NiCoTi$_2$Si$_2$ [#160], +1% equibiaxial strain in (0001)
functional: HSE06
remark: doubtful: the average over energy may be far from the value at the Fermi level itself, and can even change the other way
density of states N(E) averaged over approximately E$_F$ ± 0.2 eV: 0.519 states/eV per atom

GeSi7C2 [Imm2], at 1.5 GPa
functional: mBEEF
density of states N(E) averaged over approximately E$_F$ ± 0.2 eV: 0.079 states/eV per atom

Sn$_4$Pd$_2$Ag [#166], same cell size and shape as AgCu$_2$Sn$_4$
functional: HSE06
remark: doubtful
density of states N(E) averaged over approximately E$_F$ ± 0.2 eV: 0.290 states/eV per atom

Ga$_4$Cd$_3$NiCa$_2$ [#115]
functional: r2SCAN+rVV10
remark: doubtful
density of states N(E) averaged over approximately E$_F$ ± 0.2 eV: 0.424 states/eV per atom

Ru3Pt [Imm2], on the lattice of Ru3Ni
functional: LDA
density of states N(E) averaged over approximately E$_F$ ± 0.2 eV: 0.959 states/eV per atom
average Fermi velocity: 4.278 10⁵ m/s

SrZrNi2Sb2 [R3m]
functional: PBEsol
density of states N(E) averaged over approximately E$_F$ ± 0.2 eV: 0.203 states/eV per atom

Ga$_2$Al$_2$CoFe$_2$ [#69]
functional: HSE06
density of states N(E) averaged over approximately E$_F$ ± 0.2 eV: 0.179 states/eV per atom

IrMo$_3$Ta$_4$ [#47], +1.6% equibiaxial strain in (001)
functional: HSE06
density of states N(E) averaged over approximately E$_F$ ± 0.2 eV: 0.490 states/eV per atom
elastic strain energy: 9.594 meV/atom
average in-plane stress (σ$_{xx}$ + σ$_{yy}$)/2 (tensile > 0): 5.287 GPa

PtRu$_9$ [#187]
functional: optB88-vdW
density of states N(E) averaged over approximately E$_F$ ± 0.2 eV: 0.874 states/eV per atom

Ni$_7$Ti [#187]
functional: HSE06
density of states N(E) averaged over approximately E$_F$ ± 0.2 eV: 0.362 states/eV per atom
electron spin polarization in an energy window around E$_F$: -34.72 %
largest local magnetic moment (spin contribution): 1.013 μ_B

PdCo$_3$ [#59]
functional: HSE06
density of states N(E) averaged over approximately E$_F$ ± 0.2 eV: 0.335 states/eV per atom
electron spin polarization in an energy window around E$_F$: -49.24 %
largest local magnetic moment (spin contribution): 2.182 μ_B

Cu$_5$Rh [#38]
functional: PBEsol
density of states N(E) averaged over approximately E$_F$ ± 0.2 eV: 0.614 states/eV per atom
E − E(C2/m): 18.25 meV/atom

Zn$_2$Zr [#227], same cell size and shape as ZrCo$_2$
functional: mBEEF
density of states N(E) averaged over approximately E$_F$ ± 0.2 eV: 0.966 states/eV per atom

Cu2Sb-type MnAlGe [P4/nmm]
functional: LDA
density of states N(E) averaged over approximately E$_F$ ± 0.2 eV: 0.665 states/eV per atom
electron spin polarization in an energy window around E$_F$: -63.03 %
largest local magnetic moment (spin contribution): 1.477 μ_B
magneto-crystalline anisotropy energy per atom (positive values indicate an easy axis): 0.102 meV/atom
magnetocrystalline anisotropy energy density (positive for an easy axis): 1.165 MJ/m³
m$_L$ (most magnetic element): 0.032 μ_B
experiment: ordered moment 1.4 μB (powder, for Mn, neutron diffraction), magnetic anisotropy constant 0.65 MJ/m³ (tetragonal)

In4N2PAs [Cm]
functional: HSE06
density of states N(E) averaged over approximately E$_F$ ± 0.2 eV: 0.088 states/eV per atom

Cu$_3$W$_2$Ti$_2$ [#156]
functional: HISS
density of states N(E) averaged over approximately E$_F$ ± 0.2 eV: 0.494 states/eV per atom

Sc2FeIn [P4/mmm]
functional: PBEsol+SOC
density of states N(E) averaged over approximately E$_F$ ± 0.2 eV: 0.417 states/eV per atom

Mo$_3$Ti$_4$Nb$_2$ [#164]
functional: r2SCAN
density of states N(E) averaged over approximately E$_F$ ± 0.2 eV: 1.392 states/eV per atom

AuPd$_5$ [#65]
functional: r2SCAN
density of states N(E) averaged over approximately E$_F$ ± 0.2 eV: 1.687 states/eV per atom

LiCo$_2$Si [#225]
functional: PBEsol
density of states N(E) averaged over approximately E$_F$ ± 0.2 eV: 0.590 states/eV per atom
average Fermi velocity: 3.784 10⁵ m/s
isotropic shear modulus μ (Hill approximation): 126.6 GPa
Hill-averaged Young's modulus: 310.8 GPa
elastic modulus C$_{11}$: 333.7 GPa
elastic modulus C$_{12}$: 118.1 GPa

CaHgGa6 [P4/mmm], at 5 GPa
functional: r2SCAN
density of states N(E) averaged over approximately E$_F$ ± 0.2 eV: 0.237 states/eV per atom

SnTaZrS$_6$ [#8]
functional: rVV10
density of states N(E) averaged over approximately E$_F$ ± 0.2 eV: 0.275 states/eV per atom
isotropic shear modulus μ (Hill approximation): 22.87 GPa
Hill-averaged Young's modulus: 56.80 GPa
Poisson's ratio ν$_H$ in the Hill approximation: 0.242

CoPtNi3Al3 [Amm2], +1.5% biaxial strain in the (010) plane
functional: HSE06
density of states N(E) averaged over approximately E$_F$ ± 0.2 eV: 0.388 states/eV per atom
elastic strain energy: 5.702 meV/atom
average in-plane stress (σ$_{xx}$ + σ$_{yy}$)/2 (tensile > 0): 4.775 GPa

Ru$_2$LaSrSi$_2$ [#99]
functional: AM05+SOC
density of states N(E) averaged over approximately E$_F$ ± 0.2 eV: 0.707 states/eV per atom